Simulation summary

Gd$_{3}$GaO$_{6}$ (space group Cmc2$_{1}$, no. 36) | DFT-r2SCAN | mean linear thermal expansivity at 100 K 3.9 10⁻⁶/K | mean linear thermal expansivity at 200 K 6.9 10⁻⁶/K | mean linear thermal expansivity at 300 K 8.2 10⁻⁶/K | mean linear thermal expansivity at 400 K 8.9 10⁻⁶/K | mean linear thermal expansivity at 500 K 9.2 10⁻⁶/K | mean linear thermal expansivity at 700 K 9.5 10⁻⁶/K; vs measured: linear thermal expansion coefficient 9.76 10⁻⁶/K (polycrystal, 298 to 1273 K, high-temperature X-ray diffraction)
SrAu2O4 (space group I41/a) | DFT-r2SCAN | mean linear thermal expansivity at 100 K 4.6 10⁻⁶/K | mean linear thermal expansivity at 200 K 7.3 10⁻⁶/K | mean linear thermal expansivity at 300 K 8.6 10⁻⁶/K | mean linear thermal expansivity at 400 K 9.3 10⁻⁶/K | mean linear thermal expansivity at 500 K 9.6 10⁻⁶/K | mean linear thermal expansivity at 700 K 9.9 10⁻⁶/K
TiTa$_{2}$C$_{3}$ (space group Immm, no. 71) | DFT-r2SCAN | mean linear thermal expansivity at 1000 K 7.5 10⁻⁶/K | mean linear thermal expansivity at 1300 K 7.6 10⁻⁶/K
V$_{2}$B$_{3}$ (space group Cmcm, no. 63) | DFT-r2SCAN | mean linear thermal expansivity at 100 K 1.3 10⁻⁶/K | mean linear thermal expansivity at 200 K 3.9 10⁻⁶/K | mean linear thermal expansivity at 300 K 5.6 10⁻⁶/K | mean linear thermal expansivity at 400 K 6.6 10⁻⁶/K | mean linear thermal expansivity at 500 K 7.2 10⁻⁶/K | mean linear thermal expansivity at 700 K 7.9 10⁻⁶/K